Calculated properties

compound, symmetry, case, measured, method, remark, result
monoclinic NiAg2Sn4, C2/m, -, -, r2SCAN+rVV10, -, atomic volume 21.1 A^3/atom
orthorhombic TaCoNi, Cmcm, -, -, RPA@r2SCAN, -, formation enthalpy -0.19 eV/atom
D019 WCo3, -, (0001)-plane biaxial strain: -1.2%, -, HSEsol, doubtful, "strain energy per atom 7.297 meV/atom; average in-plane normal stress (+ tensile, − compressive) -8.983 GPa"
trigonal In4Al2PSb5, P3m1, -, -, r2SCAN+rVV10, -, calculated Eg 0.00 eV
trigonal Nb3TiSi2Sn2, P-3m1, "P-3m1 ordering, 5% unlike pairs", -, GGA-PBEsol, -, atomic volume 18.6 A^3/atom
1T-VTe2, -, (0001)-plane biaxial strain: +3%, unstrained VTe2 (C2/m): volume 24.47 Å³/atom (diffraction), rev-vdW-DF2, -, atomic volume 25.4 A^3/atom
tetragonal Y2FePt3Si4, P-4m2, -, -, HSE06 hybrid DFT, -, N(E) within ~0.2 eV of EF 0.288 states/eV per atom; GH 75.45 GPa; aggregate Young's modulus Y (VRH) 197.0 GPa; C11 267.6 GPa; C12 100.8 GPa; C13 133.2 GPa
orthorhombic VNi, Pmma, -, -, r2SCAN+rVV10, -, formation enthalpy -0.18 eV/atom
Si2C3, C2/m, -, -, DFT-LDA, -, harmonic mean of the directional hole effective masses 0.424 m₀
Po3P2, R-3m, -, -, N12, -, N(E) within ~0.2 eV of EF 0.204 states/eV per atom
tetragonal Fe4Ni2AlGa, P-4m2, -, -, MACE-MPA-0 (machine-learned potential), -, atomic volume 12.1 A^3/atom
rhombohedral MgVN2, R-3m, non-spin-polarized, -, GGA-PBEsol, -, N(E) within ~0.4 eV of EF 0.486 states/eV per atom; relative energy vs. FM start 0.68 meV per V atom
tetragonal Ta2Co2AlP, I-42d, -, -, GGA-PBEsol, doubtful, CBM effective mass 1.03 m₀
La2Pt2SiGe3, Amm2, -, -, r2SCAN meta-GGA, -, atomic volume 20.8 A^3/atom
tetragonal Sr3In2O5Se, P4/mmm, -, -, GGA-PBEsol, doubtful, harmonic mean of the directional hole effective masses 1.093 m₀
HfMo2Se4Te2, Cm, -, -, r2SCAN+rVV10, -, N(E) within ~0.2 eV of EF 0.441 states/eV per atom
TiRu2Al5, Pmmm, -, -, HSE06 hybrid DFT, -, atomic volume 14.2 A^3/atom
triclinic CuAg3Zn2Si2S8, P1, -2% uniaxial strain parallel to [010], -, GGA-PBEsol, -, atomic volume 19.4 A^3/atom
tetragonal EuIr2Sb2, I4/mmm, using the EuNi2Sb2 cell parameters, -, GGA-PBEsol, -, total magnetic moment per atom 1.43 μB per atom
rhombohedral Mg4Zn3Se5Te2, R3m, -, -, r2SCAN meta-GGA, -, formation enthalpy -0.91 eV/atom
FrNa2LiCu2P2, C2/m, at 2 GPa, -, HSE06 hybrid DFT, -, calculated Eg^dir 1.115 eV; 50th-percentile optical transition energy 3.915 eV
orthorhombic Cr2Ir3Pt3, Fmmm, using the Cr2Co3Ir3 cell parameters, -, GGA-PBEsol, -, total magnetic moment per atom 0.44 μB per atom
C32H16B2Co2O8, P-1, "+3.6% uniaxial strain along [100], other dimensions held", -, rVV10, -, strain energy per atom 0.624 meV/atom; tension-positive uniaxial stress 0.484 GPa
FePd8, I4/mmm, spins ferromagnetic, -, r2SCAN meta-GGA, -, atomic volume 14.7 A^3/atom
HfZrRuCo, F-43m, -, -, GGA-PBEsol, -, atomic volume 16.1 A^3/atom
NiAg2Al3, P3m1, on the lattice of NiAg2In3, -, r2SCAN meta-GGA, -, N(E) within ~0.2 eV of EF 0.407 states/eV per atom
YTi2Ru3, P4/mmm, -, -, MACE-MPA-0 (machine-learned potential), -, atomic volume 16.3 A^3/atom
LiTiRhPb, F-43m, -, -, rVV10, -, GH 37.29 GPa; aggregate Young's modulus Y (VRH) 100.6 GPa; C11 141.2 GPa; C12 95.51 GPa; C44 51.79 GPa
tetragonal ScZr3Cu4, I4/mmm, "I4/mmm ordering, 50% unlike pairs", -, DFT-LDA, -, N(E) within ~0.4 eV of EF 1.120 states/eV per atom
monoclinic AgCuO2, P21/c, -, -, r2SCAN meta-GGA, -, shortest Cu–neighbor distance in the first coordination shell 1.864 angstrom; largest Cu–ligand distance in the first coordination shell 1.865 angstrom
cubic FeIr2Ga, Fm-3m, 6 GPa, -, PBEsol+DMFT, -, largest screened d-shell local moment in the paramagnetic phase 2.872 μ_B; max. d-shell μ_inst 3.017 μ_B
monoclinic CoAu2CuSn2, C2/m, -, -, DFT-LDA, -, N(E) within ~0.4 eV of EF 0.661 states/eV per atom; maximum site-projected spin moment 0.801 μ_B